* Nd$_2$O$_3$ (space group R$\bar{3}$c): r²SCAN volume 16.7 Å³ per atom; vs measured: Nd2O3 (P321): volume = 15.35 Å³/atom (diffraction)
* CsKCa$_2$F$_6$ (space group Cmmm): r2SCAN0 computed band gap 10.11 eV
* MoBr$_4$ (space group P2/c): r2SCAN+rVV10 density 4.70 g/cm³, cohesive energy 3.04 eV/atom, states at Fermi level 0.119 per eV per atom; vs measured: MoBr4 (phase not stated): cohesive energy = 2.94 eV per atom (heats of formation)
* SrThAs$_2$ (space group R$\bar{3}$m): r2SCAN+rVV10 formation energy -1.61 eV per atom